Simulation summary

1. Zn5HgSe5Te (P3m1): Stillinger-Weber (force field) bulk modulus B 70 GPa
2. NaCuSe (P4/nmm): HSE06 calculated minimum direct band gap 1.274 eV
3. Fe2Pb (P6_3/mmc): PET-OMat-S (machine-learned potential) E_form 0.6 eV per atom
4. WB4 (Immm): r2SCAN volume 9 Å^3/atom [experiment: WB4 (P63/mmc): volume 7.42 Å³/atom (diffraction)]
5. YLuO3 (I4/mcm): r2SCAN calculated minimum direct band gap 2.224 eV
6. TaC (R3m): PBEsol volume 14 Å^3/atom [experiment: TaC (Fm-3m): volume 11.04 Å³/atom (diffraction)]
7. 4H-Au (P6_3/mmc): PBE near-Fermi-level density of states (DOS, window half-width ≈ 0.2 eV) 0.296 states/eV per atom
8. GeTiO4 (Cmmm): r²SCAN0 calculated minimum direct band gap 3.852 eV
9. LaLuAl2O6 (Fm-3m): PBEsol calculated minimum direct band gap 3.185 eV
10. Rb2PbSeSO6 (R-3m), in the Rb2CdSeSO6 lattice: PBEsol calculated minimum direct band gap 3.462 eV
11. half-Heusler TaFeSb, (001) in-plane biaxial strain of +0.5%: PBEsol volume 17 Å^3/atom
12. GeSi7 (C2/m), -1.5% biaxial strain in the (010) plane: HSE06@PBE calculated E_g 0.9 eV